According to MVS, Rb3RhH6 (Fm-3m, #225) (-2.4% uniaxial strain along [110]) has a calculated lowest direct bandgap of 3.365 eV.
At the HSE06+D3(BJ) level, GaSeH (P1, #1) shows a calculated lowest direct bandgap of 2.977 eV.
At the DD-RSH-CAM level, GaAl5N6 (P3m1) (-3% uniaxial strain along [0001], other dimensions held) shows a calculated lowest direct bandgap of 5.662 eV.
According to DFT-r2SCAN, AuBiS2 (R-3m, #166) (+1.5% biaxial strain in the (0001) plane) has a calculated lowest direct bandgap of 1.681 eV.
According to DFT-HSE06, K2ZnS2 (Ibam) has a calculated lowest direct bandgap of 3.738 eV. When K2ZnS2 (Ibam) is measured, the optical gap is 3.9 eV (powder, diffuse reflectance).
According to HSEsol, MgCd3Te4 (I-42m) has a calculated lowest direct bandgap of 1.811 eV.
According to DFT-HSE06, BeHgMg2Se4 (R3m, #160) (on the lattice of BeHgMg2S4) has a calculated lowest direct bandgap of 2.106 eV.
According to r2SCAN+SOC, CsZnAlF6 (P312, #149) has a calculated lowest direct bandgap of 6.275 eV.
At the DFT (LDA) level, RbCs2P (Fm-3m) shows a calculated lowest direct bandgap of 0.887 eV.
At the HSE06+D3(BJ) level, In2Ga2Se3Te (Cm) shows a calculated lowest direct bandgap of 1.169 eV, a reciprocal of the direction-averaged inverse hole effective mass of 0.234 m₀, a Hill-averaged shear modulus G_H of 19.86 GPa, a modulus of elasticity (Hill average) of 49.87 GPa and an isotropic Poisson ratio (VRH) of 0.255.
At the r2SCAN+SOC level, Ba3Lu4O9 (R3, #146) (-1.2% biaxial strain in the (10-10) plane) shows a calculated lowest direct bandgap of 3.797 eV. In the lab, unstrained Ba3Lu4O9 (R3) shows a band gap of 5.64 eV (powder, diffuse reflectance).
According to HSE06+D3, HfW2O8 (hafnium tungstate) (P-3m1, #164) (-0.8% biaxial strain in the (0001) plane) has a calculated lowest direct bandgap of 5.313 eV, an E_strain of 0.849 meV per atom and an average in-plane stress (σ_xx + σ_yy)/2 (tensile > 0) of -1.101 GPa.